Q: What does PET-OMat-S (machine-learned potential) give for In2GaPAs2 [P3m1]?
A: The C44 is 26.45 GPa.

Task: estimate the PET-MAD-S 1.6+D3(BJ) (machine-learned potential) result for rhombohedral In₆BAs₇ [R3m, rhombohedral].
Answer: C44 24.59 GPa, Poisson's ratio from the Hill-averaged bulk and shear moduli 0.322, Vickers hardness (empirical model) 3.668 GPa, longitudinal wave velocity of the polycrystalline aggregate 4.066 km/s, polycrystalline transverse sound velocity 2.084 km/s and ΘD (elastic) 234.7 K

Task: estimate the SevenNet-l3i5 (machine-learned potential) result for tetragonal KLaHf₂O₆ [P4/mmm, tetragonal].
Answer: C44 71.53 GPa, Poisson's ratio from the Hill-averaged bulk and shear moduli 0.274, longitudinal wave velocity of the polycrystalline aggregate 6.160 km/s, polycrystalline transverse sound velocity 3.438 km/s and ΘD (elastic) 472.5 K

Q: What does SevenNet-0 (machine-learned potential) give for trigonal TlAlPAs [P3m1, trigonal]?
A: The C44 is 14.25 GPa, the Poisson's ratio from the Hill-averaged bulk and shear moduli is 0.352, the longitudinal wave velocity of the polycrystalline aggregate is 3.976 km/s, the polycrystalline transverse sound velocity is 1.899 km/s and the ΘD (elastic) is 213.9 K.

Q: What does PBEsol give for cubic tetramanganese nitride [Pm3̄m, cubic]?
A: The C44 is 142.1 GPa, the highest spin magnetic moment among all atomic sites is 2.980 μ_B, the Poisson's ratio from the Hill-averaged bulk and shear moduli is 0.233, the longitudinal wave velocity of the polycrystalline aggregate is 7.667 km/s, the polycrystalline transverse sound velocity is 4.521 km/s and the ΘD (elastic) is 692.1 K.
Measurements on it find an ordered moment of 0.9 μB (for Mn, face-centre Mn site, antiparallel to corner Mn).

Q: What does PBEsol give for B2 YZn [Pm-3m]?
A: The C44 is 47.29 GPa, the polarization-averaged intraband plasma energy is 4.154 eV, the directionally averaged resistivity–mean free path product is 10.04 10⁻¹⁶ Ω m², the Poisson's ratio from the Hill-averaged bulk and shear moduli is 0.277, the longitudinal wave velocity of the polycrystalline aggregate is 4.402 km/s and the polycrystalline transverse sound velocity is 2.444 km/s.
Experiment gives it a C44 of 47.3 GPa (single crystal, single-crystal measurement).

Task: estimate the PET-MAD-S 1.6 (machine-learned potential) result for tetragonal ordered In₀.₅Al₀.₅Sb [P4̄m2, tetragonal].
Answer: C44 29.98 GPa, Poisson's ratio from the Hill-averaged bulk and shear moduli 0.291, Vickers hardness (empirical model) 3.403 GPa, longitudinal wave velocity of the polycrystalline aggregate 3.916 km/s, polycrystalline transverse sound velocity 2.127 km/s and ΘD (elastic) 222.3 K

Task: estimate the MACE-MPA-0 (machine-learned potential) result for tetragonal Cu₆InSn [P4/mmm, tetragonal].
Answer: C44 49.49 GPa

Task: estimate the SevenNet-l3i5 (machine-learned potential) result for rhombohedral MgZnSi₂O₆ [R3, rhombohedral].
Answer: C44 58.38 GPa, Poisson's ratio from the Hill-averaged bulk and shear moduli 0.288, longitudinal wave velocity of the polycrystalline aggregate 8.390 km/s, polycrystalline transverse sound velocity 4.575 km/s and ΘD (elastic) 725.4 K

Q: What does SevenNet-l3i5 (machine-learned potential) give for trigonal Cu₂ScGaO₄ [P3̄m1, trigonal]?
A: The C44 is 24.88 GPa, the Poisson's ratio from the Hill-averaged bulk and shear moduli is 0.353, the longitudinal wave velocity of the polycrystalline aggregate is 6.322 km/s, the polycrystalline transverse sound velocity is 3.010 km/s and the ΘD (elastic) is 438.1 K.

Task: estimate the vdW-DF result for trigonal Al₂NP [P3m1, trigonal].
Answer: C44 54.59 GPa

Q: What does GFN1-xTB (tight binding) give for wurtzite InAs [P63mc]?
A: The C44 is 11.15 GPa, the Poisson's ratio from the Hill-averaged bulk and shear moduli is 0.378, the Vickers hardness (empirical model) is 2.123 GPa, the longitudinal wave velocity of the polycrystalline aggregate is 3.579 km/s, the polycrystalline transverse sound velocity is 1.584 km/s and the ΘD (elastic) is 175.0 K.
In the lab, InAs (F-43m) shows a Poisson's ratio of 0.3, a microindentation hardness of 3.237 GPa, a longitudinal speed of sound of 4.35 km/s and a transverse speed of sound of 2.35 km/s. In the lab, InAs (sphalerite, F-43m) shows a Debye temperature of 249 K.

Q: What does PBEsol give for tetragonal tantalum tetratelluride [P4/mcc, tetragonal]?
A: The C44 is 10.62 GPa.

Task: estimate the PBEsol result for CdSiN2 [P3m1] (remark: doubtful).
Answer: C44 49.85 GPa, Poisson's ratio from the Hill-averaged bulk and shear moduli 0.312, longitudinal wave velocity of the polycrystalline aggregate 6.421 km/s, polycrystalline transverse sound velocity 3.353 km/s and ΘD (elastic) 486.8 K

Q: What does SevenNet-l3i5 (machine-learned potential) give for tetragonal PbSiGe₂ [P4̄m2, tetragonal]?
A: The C44 is 22.08 GPa, the Poisson's ratio from the Hill-averaged bulk and shear moduli is 0.361, the longitudinal wave velocity of the polycrystalline aggregate is 3.941 km/s, the polycrystalline transverse sound velocity is 1.839 km/s and the ΘD (elastic) is 205.4 K.

Task: estimate the PBEsol result for W [Im-3m].
Answer: C44 152.1 GPa
Experiment gives it a C44 of 151 GPa (bcc, single crystal, 298 K).

Task: estimate the RPBE result for wurtzite indium(III) antimonide [P6₃mc, hexagonal] (remark: doubtful).
Answer: C44 15.10 GPa, Poisson's ratio from the Hill-averaged bulk and shear moduli 0.269, Vickers hardness (empirical model) 2.688 GPa, longitudinal wave velocity of the polycrystalline aggregate 3.294 km/s, polycrystalline transverse sound velocity 1.853 km/s and ΘD (elastic) 182.8 K
When InSb (F-43m) is measured, the longitudinal speed of sound is 3.7 km/s, the transverse speed of sound is 1.91 km/s (293 K) and the Debye temperature is 202 K. When InSb (sphalerite, F-43m) is measured, the Poisson's ratio is 0.27. When InSb (zinc blende, F-43m) is measured, the microindentation hardness is 225 kgf/mm², or 2.21 GPa (20 g load, PMT-3 microhardness tester).

Q: What does SevenNet-0 (machine-learned potential) give for trigonal ordered Hf₀.₅Ti₀.₅N [P3̄m1, trigonal]?
A: The C44 is 114.9 GPa, the Poisson's ratio from the Hill-averaged bulk and shear moduli is 0.314, the longitudinal wave velocity of the polycrystalline aggregate is 6.658 km/s, the polycrystalline transverse sound velocity is 3.465 km/s and the ΘD (elastic) is 523.8 K.

Task: estimate the PET-OMat-S (machine-learned potential) result for rhombohedral MnFe₂CoNi₁₂ [R3̄m, rhombohedral].
Answer: C44 80.05 GPa

Task: estimate the GFN1-xTB (tight binding) result for tetragonal ordered In₀.₂₅Ga₀.₇₅As [P4̄m2, tetragonal].
Answer: C44 26.53 GPa, Poisson's ratio from the Hill-averaged bulk and shear moduli 0.328, Vickers hardness (empirical model) 3.537 GPa, longitudinal wave velocity of the polycrystalline aggregate 4.153 km/s, polycrystalline transverse sound velocity 2.100 km/s and ΘD (elastic) 241.7 K

Task: estimate the MACE-MPA-0 (machine-learned potential) result for trigonal CoInCu [P3m1, trigonal].
Answer: C44 37.08 GPa and highest zone-center phonon frequency of the computed cell 217.0 cm^-1

Task: estimate the PET-OMat-S (machine-learned potential) result for tetragonal ordered Ta₀.₅Nb₀.₅Ru [P4mm, tetragonal].
Answer: C44 63.19 GPa, Poisson's ratio from the Hill-averaged bulk and shear moduli 0.361, longitudinal wave velocity of the polycrystalline aggregate 5.024 km/s, polycrystalline transverse sound velocity 2.341 km/s and ΘD (elastic) 310.4 K

Q: What does BLYP give for wurtzite InP [P63mc]?
A: The C44 is 24.39 GPa, the Poisson's ratio from the Hill-averaged bulk and shear moduli is 0.246, the Vickers hardness (empirical model) is 4.443 GPa, the longitudinal wave velocity of the polycrystalline aggregate is 4.498 km/s, the polycrystalline transverse sound velocity is 2.610 km/s and the ΘD (elastic) is 283.9 K.
Experimentally, InP (F-43m) has a Poisson's ratio of 0.36, a microindentation hardness of 4.3 GPa (300 K), a longitudinal speed of sound of 5.16 km/s, a transverse speed of sound of 3.1 km/s and a Debye temperature of 321 K.

Q: What does PBEsol give for AuGa2 [Fm-3m]?
A: The C44 is 26.24 GPa, the Poisson's ratio from the Hill-averaged bulk and shear moduli is 0.399, the longitudinal wave velocity of the polycrystalline aggregate is 3.364 km/s, the polycrystalline transverse sound velocity is 1.378 km/s and the ΘD (elastic) is 174.8 K.
In experiments on it, the Debye temperature is 196 K (fluorite).